DFT results

compound; symmetry; case; method; remark; result; expt.
SiSn; C2/c; +1% biaxial strain in the (001) plane; PW91; -; theoretical lowest direct bandgap 0.427 eV; -
BN (boron nitride); #42; at 4 GPa; GFN1-xTB (tight binding); without LO-TO splitting; maximum zone-center phonon frequency (no LO-TO splitting) 1275 1/cm; BN (hexagonal, AA' stacking, P63/mmc) at ambient pressure: highest zone-centre phonon 1366 cm⁻¹ (Raman spectroscopy)
InAlAsSb; #25; -; DFT (PBEsol); -; bulk modulus B 55 GPa; -
CdZn2SnSe2Te2; #35; -; HSE06@PBE; -; theoretical lowest direct bandgap 1.742 eV; -
rhodochrosite (manganous carbonate); #167; -; DFT (PBEsol); without LO-TO splitting; maximum zone-center phonon frequency (no LO-TO splitting) 1411 1/cm; highest zone-centre phonon 1414 cm⁻¹ (single crystal, Raman)
TaNbSe8; #89; +1.6% biaxial strain in the (001) plane; DFT (PBE); -; "mean density of states in a window of roughly ±0.2 eV centred on EF 0.272 states/eV per atom; E(ε) − E(0) 4.249 meV per atom; mean biaxial stress (tension positive) 1.823 GPa"; -
CoPS3 (cobalt thiophosphate); -; two-dimensional crystal; DFT (PBE); -; largest local magnetic moment (spin contribution) 0.147 μB; -
Sb2RuFeO6; R3; -; DFT (PBE); -; theoretical E_gap 0.0 eV; -
Ga2SeS; P3m1; -; HSE06@PBE; -; theoretical lowest direct bandgap 1.754 eV; -
Cd2PCl; -; two-dimensional crystal, +0.8% uniaxial strain in its plane, at right angles to a shortest lattice vector; HSEsol; -; theoretical lowest direct bandgap 0.629 eV; -
ZrTi3O8; #21; +1.2% shear strain between [100] and [010]; DFT (PBEsol); doubtful: the cells may differ in a second way, such as a distortion that only some of them made, so their differences needn't come from the stated change; directional harmonic mean hole mass ⟨1/mh*⟩⁻¹ 2.579 mₑ; -
PdRuSi2; #11; +1% biaxial strain in the (001) plane; MACE-MPA-0 (machine-learned potential); -; "E(ε) − E(0) 2.346 meV per atom; mean biaxial stress (tension positive) 2.594 GPa"; -
Cd2Sn3O8; #12; -; DFT (PBEsol); -; ⟨d⟩ from the Cd site to its 5 NNs 2.294 Å; -
CdHgZn2S4; #156; -; HSE06 hybrid DFT; -; theoretical lowest direct bandgap 1.686 eV; -
LaIn3; #221; -; r2SCAN+D3(BJ); -; average volume per atom 27 A^3/atom; -
LaAlO3; P3m1; -; DFT (PBE); -; average volume per atom 14 A^3/atom; LaAlO3 (Pm-3m): volume 11.11 Å³/atom (diffraction)